Calculations on InAl$_2$BAs$_4$ (R3m) with PET-OMAD-S (machine-learned potential) yield a lowest optical phonon at the zone centre (negative if imaginary) of 41.55 cm⁻¹. Calculations on AgLiMnAsTe$_4$ (I-4) with optB86b-vdW yield a net magnetic moment of 0.5 μB/atom. With HSE, we obtain for $\mathrm{V_{Al}}^{×}$ (site 3 of 3) in In$_4$Al$_3$P$_5$Sb$_2$ (Cm) (supercell of 42 atoms) (remark: doubtful) a calculated widest gap near the Fermi level of 0.667 eV and a net spin moment of the cell of 1 μB. Calculations on $\mathrm{Hg_{Tl}}$ in TlBr (P6$_3$/mmc) (1 out of 18) with GGA-PBEsol yield a calculated widest gap near the Fermi level of 1.078 eV and a calculated gap between filled and empty levels of 0.134 eV. In experiments on undoped TlBr (CsCl type, Pm-3m), the band gap is 2.68 eV. Calculations on $\mathrm{Cl_{O}}$ (site 3 of 3) in La$_2$CrO$_6$ (C2/c) (1 out of 24) with r²SCAN+rVV10 yield a calculated gap between filled and empty levels of 0.304 eV. With DFT-LDA, we obtain for Hf2PtS4Se2 (P3m1) a formation energy of -1.2 eV/atom. With r²SCAN, we obtain for Ba$_6$TiO$_8$ (Fm-3m) a volume of 20 Å³/atom. With WC, we obtain for $\mathrm{Zn_{Al}}$ in In$_2$Al$_2$As$_3$Sb (Amm2) (Zn doping level: 12.5%) a calculated gap between filled and empty levels of 0.000 eV. Calculations on BaAgCuSeS (C2/m) with r²SCAN (remark: doubtful: the cell and its end members may not have kept one structure) yield an energy of mixing from BaAgCuSe2 and BaAgCuS2 in the Cmme structure of 7.508 meV/atom. With r²SCAN+SOC, we obtain for Sn substituting for Al (10-fold site) in Zr2Al3 (Fdd2) (1 in 18) a density of states within about 0.4 eV of the Fermi level of 0.482 states/eV per atom. Calculations on $\mathrm{V_{Co}}^{×}$ (6-fold site) in NbCo$_5$ (F-43m) (24-atom supercell, Nb-rich conditions) with GGA-PBEsol yield a formation energy of 1.2 eV. Calculations on the (001) Sc$_4$In$_2$O surface (I4/mmm) (15.1 Å thick layer) with r²SCAN yield a work function of 3.6 eV. With r²SCAN+SOC, we obtain for $\mathrm{Zr_{La}}$ (site 1 of 2) in LaAlGe (P6$_3$/mmc) (1 out of 12) a density of states within about 0.4 eV of the Fermi level of 0.393 states/eV per atom. Calculations on $\mathrm{Ti_{Ta}}$ in LaLu$_2$TaO$_7$ (Cmcm) (1 out of 4) with r²SCAN+D3(BJ) yield a substitution energy of 2.2 eV. Calculations on Sc$_5$Co$_2$ (C2/c) with PET-OMat-S (machine-learned potential) yield a shear modulus (Hill average) of 22.23 GPa, a Young's modulus (Hill average) of 60.22 GPa, a Poisson's ratio (Hill average) of 0.354, a longitudinal speed of sound in a polycrystal of 4.908 km/s, a transverse speed of sound in a polycrystal of 2.331 km/s and an elastic Debye temperature of 288.3 K. Calculations on a (110) thin film of SrMnZrN$_3$ (thickness ≈ 9 Å, indices referred to the ordered cell, Pb substituted for the outermost Sr) with GGA-PBEsol (remark: doubtful) yield an ionization energy of 3.4 eV. Calculations on ErNiC$_2$ (Amm2) with GGA-PBEsol yield a lattice constant a of 3.510 Å, a lattice constant b of 4.478 Å and a lattice constant c of 5.943 Å. In the lab, ErNiC2 (Amm2) shows a = 3.516, b = 4.492, c = 6.014 Å (polycrystal, 295 K, powder XRD, on the paper's own axes). With GGA-PBEsol, we obtain for $\mathrm{Pt_{Cr}}^{×}$ in CrPt$_3$ (I4/mmm) (supercell of 32 atoms) a mean outward shift of the defect site's first shell of neighbours of 0.037 Å and a largest shift of a host atom of 0.059 Å. With HSE, we obtain for the (100) InGa$_4$As$_4$Sb surface (Imm2) (4.1 Å thick layer) a surface energy of 0.5 J/m2. Calculations on a neutral Sb vacancy (10-fold site) in Hf5Sb3 (Fmmm) (32-atom cell) with HSE yield a density of states within about 0.4 eV of the Fermi level of 0.486 states/eV per atom. Calculations on LaZnGe (I-4m2) with SOGGA yield a volume of 22 Å³/atom. Calculations on $\mathrm{P_{Te}}$ in Pt$_2$Bi$_3$Te (P-3) (1 out of 6) with HSE yield a substitution energy of 0.8 eV. Calculations on Fe5Si3 (P63/mcm) with SCAN+rVV10 yield a density of states within about 0.4 eV of the Fermi level of 0.692 states/eV per atom, a spin polarisation near the Fermi level of -60.92 % and a largest spin moment on one atom of 2.290 μB. Measurements on Fe5Si3 (P63/mcm) find an ordered moment of 1.55 μB (D8_8 (Mn5Si3 type), for Fe, 0 K, 6g site). With r²SCAN, we obtain for La$_3$GaAl$_4$O$_{12}$ (Cm) a mean electron effective mass of 0.53 m_e.